| crystal | symmetry | case | functional | remark | VBM depth below vacuum [eV] | expt. |
|---|---|---|---|---|---|---|
| CaMgC2N4 | C2/m | (010) surface, 8.6 Å film | HSE06@PBE | - | 5.4 | - |
| LaBa2TaO6 | C2/m | (010) surface, 9.1 Å film | PW91 | - | 4.8 | - |
| ScSbSe$_{2}$Te | - | 2D form | DFT (LDA) | doubtful | 6.4 | - |
| H$_{4}$CdZnO$_{4}$ | #10 | 2D form, 2-layer | HSE06@PBE | - | 5.4 | - |
| zinc-blende BP | F-43m | (110) surface, 11.2 Å film | DFT-PBE | - | 5.5 | - |
| AlBAs$_{2}$ | #160 | (11$\bar{2}$0) face, thickness t = 12.8 Å | DFT (LDA) | - | 4.9 | - |
| geikielite (MgTiO3) | R-3 | (11-20) surface, 5.1 Å film | DFT-r2SCAN | - | 7.1 | - |
| gallium(III) phosphide | - | (110) face, thickness t = 9.6 Å | DFT-PBEsol | - | 5.3 | ionisation energy = 6.01 eV ((110) face) |
| GeBi$_{2}$Te$_{4}$ | #166 | 2D form, 2-layer | DFT (LDA) | - | 5.2 | - |
| stishovite (silicon dioxide) | - | (100) face, thickness t = 14.8 Å | DFT-PBE | - | 8.5 | SiO2 (amorphous): ionisation energy = 9.4 eV |
| ordered GaP$_{0.5}$Sb$_{0.5}$ | #156 | (11$\bar{2}$0) face, thickness t = 6.1 Å | DFT-PBEsol | - | 5.0 | - |
| anatase TiO2 | I41/amd | (110) surface, 6.7 Å film | DFT-r2SCAN | - | 6.8 | TiO2 (anatase, I41/amd): ionisation energy = 7.3 eV (valence band maximum relative to vacuum) |
| PbSiGe2 | Pmn21 | (100) surface, 8.4 Å film | DFT-r2SCAN | - | 4.8 | - |
| lanthanum oxytelluride | #139 | (101) face, thickness t = 3.9 Å | DFT-PBE | - | 3.4 | - |
| NbBiC$_{2}$ | #160 | 2D form, 1-layer | HSE06@PBE | doubtful | 6.1 | - |
| orthorhombic ZnGeN2 | Pna21 | (100) surface, 10.9 Å film | DFT (LDA) | - | 5.6 | - |
| PdNa$_{2}$C$_{2}$ | #164 | (11$\bar{2}$0) face, thickness t = 8.9 Å | DFT-PBEsol | - | 3.7 | - |
| ferroelectric LN | #161 | (11$\bar{2}$0) face, thickness t = 7.7 Å | DFT-PBE | - | 7.1 | - |
| ordered CdS$_{0.5}$Se$_{0.5}$ | #156 | (11$\bar{2}$0) face, thickness t = 8.6 Å | PBE+D3(BJ) | - | 6.1 | - |
| ordered Si$_{2.5}$Ge$_{1.5}$C | #8 | (010) face, thickness t = 7.1 Å | DFT-r2SCAN | - | 5.1 | - |
| ordered PtS$_{0.25}$Se$_{1.75}$ | - | substitutional vanadium impurity at the Pt site (site 1 of 3) in a sheet, 1 out of 8 | DFT-PBEsol | doubtful | 5.0 | - |
| lead(II) sulfide | - | 2D form | DFT-PBEsol | - | 4.4 | - |
| GaAl3As3Sb | Cm | (010) surface, 6.1 Å film | PBE+D3(BJ) | - | 5.0 | - |
| wurtzite zinc sulphide | #186 | (10$\bar{1}$0) face, thickness t = 6.7 Å | DFT-PBEsol | - | 6.1 | ZnS (phase not stated): ionisation energy = 7.5 eV |